Na5NiO4 (Pbca): calculated and measured properties

Volume. Calculations give 13.97 Å³/atom with r2SCAN and 13.39 Å³/atom with r2SCAN+U. In the lab it is 13.64 Å³/atom (diffraction).